Simulation summary

According to r²SCAN, MgRu$_2$V in #225 (10 GPa) has a cell volume per atom of 13 Å^3/atom.
According to HISS, Mo$_3$TaNb$_4$ in #123 has a theoretical energy gap of 0.0 eV.
At the PBEsol level, Al$_4$N$_3$As in #156 (3 GPa) shows a density of states N(E) averaged over approximately E$_F$ ± 0.2 eV of 0.168 states/eV per atom.
According to HISS, MgCaK$_2$As$_2$ in #115 has a single-crystal elastic constant C33 of 44.28 GPa, a single-crystal elastic constant C44 of 11.12 GPa, an isotropic Poisson ratio (VRH) of 0.252, a longitudinal wave speed c$_L$ in a polycrystal of 4.255 km s⁻¹, an isotropic aggregate V$_S$ of 2.451 km s⁻¹ and a Θ$_D$ (elastic) of 260.9 K.
At the PBEsol level, HfTiSi in P-62m shows an electron-phonon resistivity at 300 K of 27 μΩ cm.
At the r²SCAN+D3(BJ) level, Ta4Se3S5 in P3m1 shows a lowest ω$_{opt}$(Γ) (< 0 if imaginary) of 92.82 cm⁻¹.
According to optB86b-vdW, GaSb (+1% (001) biaxial strain) has a cell volume per atom of 30 Å^3/atom.
At the LDA level, Sc$_2$SbAsO$_6$ in #160 ((10-10) biaxial strain, ε$_∥$ = +1.6%, ε$_⊥$ = 0) shows a ΔE vs. the undeformed cell of 4.511 meV atom⁻¹ and an average of the two in-plane principal stresses (tension taken as positive) of 3.150 GPa.
According to r²SCAN, TaAlSeCl4 in C2 has a density ρ of 3.386 g/cc, an average nearest-neighbour interatomic distance of 2.386 Å, a cell parameter a of 11.50 Å, a b-axis length of 5.811 Å, a lattice parameter c of 6.766 Å and an angle β between the conventional lattice vectors a and c of 111.6 degrees.
At the HSE06 level, W$_2$MoTa in #225 (cell parameters taken from TaNbW$_2$) (remark: doubtful) shows a Fermi-surface average of v$_F$ of 9.048 10⁵ m/s.
At the rVV10 level, TiPtS2Se2 in P-3m1 (at 6 GPa) (remark: without LO-TO splitting) shows a maximum zone-center phonon frequency (no LO-TO splitting) of 341 cm⁻¹.
At the HSE06 level, ordered Zn$_{0.25}$Cd$_{0.75}$Sb$_2$ in #1 shows an average distance from Cd to its 4 nearest neighbors of 2.839 Å.
According to SevenNet-l3i5+D3(BJ) (machine-learned potential), PbRhNb in #216 has a lowest ω$_{opt}$(Γ) (< 0 if imaginary) of 142.4 cm⁻¹.
At the PBEsol level, zinc-blende MgTe (-3% (111) biaxial strain) shows a cell volume per atom of 32 Å^3/atom. Measurements on unstrained MgTe (P63mc) find a volume of 33.00 Å³/atom (diffraction).
According to r²SCAN+rVV10, SnY in #63 has a theoretical energy gap of 0.0 eV.
According to optB88-vdW, beta-Y2Si2O7 in C2/m (-1% biaxial strain in the (001) plane) has a theoretical energy gap of 5.0 eV.
According to MACE-MPA-0 (machine-learned potential), Sc$_2$S in #186 (remark: without LO-TO splitting) has a maximum zone-center phonon frequency (no LO-TO splitting) of 313 cm⁻¹.
According to r²SCAN, ordered CuSn$_{0.5}$Si$_{0.5}$O$_3$ in #25 (remark: not the ground state; doubtful: it relaxed to a cell whose proportions differ from the given one's by over 8%) has a net spin moment of 0.2 μB/atom.
According to r²SCAN-L, CaMg5As4 in P-3m1 (-1.5% biaxial strain in the (10-10) plane) has a ΔE vs. the undeformed cell of 2.679 meV atom⁻¹ and an average of the two in-plane principal stresses (tension taken as positive) of -1.624 GPa.
At the PET-OMat-S (machine-learned potential) level, GaCaSr$_2$N$_3$ in #123 (remark: without LO-TO splitting) shows a maximum zone-center phonon frequency (no LO-TO splitting) of 774 cm⁻¹.
At the LDA level, GaInZnTe$_4$ in #82 (remark: doubtful) shows an average electron effective mass of 0.38 mₑ.
According to HISS+SOC, TlRb$_2$I$_3$ in #71 (+1.5% (001) biaxial strain) has a theoretical minimum direct band gap of 3.840 eV, a ΔE vs. the undeformed cell of 1.315 meV atom⁻¹ and an average of the two in-plane principal stresses (tension taken as positive) of 0.285 GPa.
According to HSE06, In$_4$CdSb$_4$S in #160 has a cell volume per atom of 33 Å^3/atom.
At the HSE06 level, Rh$_4$ZrMg$_2$Ge in #123 shows a lowest ω$_{opt}$(Γ) (< 0 if imaginary) of 113.1 cm⁻¹.